Simulation summary

Within DFT (r2SCAN), Al4O9Sr3 (P-1) is found to have a static dielectric constant κ of 8.3.
Sr2Fe2O5 (Pbcm) was studied in r²SCAN+U and HSE06, where its static dielectric constant κ equals 18.3.
Within r²SCAN and r²SCAN+rVV10, AsIn3P2 (Cc) is found to have a static dielectric constant κ of 13.4.
Within PBEsol+U, V4O7 (P-1) is found to have a static dielectric constant κ of 28.6.
Within r²SCAN+U and HSE06, CoMgO6Y2 (P21/c) is found to have a static dielectric constant κ of 16.0.
Within r²SCAN and r²SCAN+rVV10, Bi2SrTe4 (R-3m) is found to have a static dielectric constant κ of 36.0.
CrMoO6Sn (P42nm) was studied in r²SCAN+U and HSE06, where its static dielectric constant κ equals 19.1.
Lu2O7Zr2 (C2/m) was studied in DFT (r2SCAN), where its static dielectric constant κ equals 11.0.
low-barium disilicate was studied in DFT (r2SCAN), where its static dielectric constant κ equals 7.5. Experiment gives BaSi2O5 (Pnma) a static permittivity of 6.7 (polycrystal, 92% dense, Hakki-Coleman resonator).
Within DFT (r2SCAN), Al4CuGaSe8 (P-42m) is found to have a static dielectric constant κ of 8.8.
Within r²SCAN+U and HSE06, α-calcium chromite is found to have a static dielectric constant κ of 9.5.
Within r²SCAN and r²SCAN+rVV10, thallous fluoride (TlF) (Pbcm) is found to have a static dielectric constant κ of 20.0.
Within DFT (r2SCAN), BaCu2F8 (C2) is found to have a static dielectric constant κ of 6.8.
Within r²SCAN and r²SCAN+rVV10, CHKN4O (P21/c) is found to have a static dielectric constant κ of 4.3.
GdPS (Pnma) was studied in r²SCAN and PBEsol, where its static dielectric constant κ equals 20.0.
Ag2CuMnO4 (P2/m) was studied in r²SCAN+U and HSE06, where its static dielectric constant κ equals 11.2.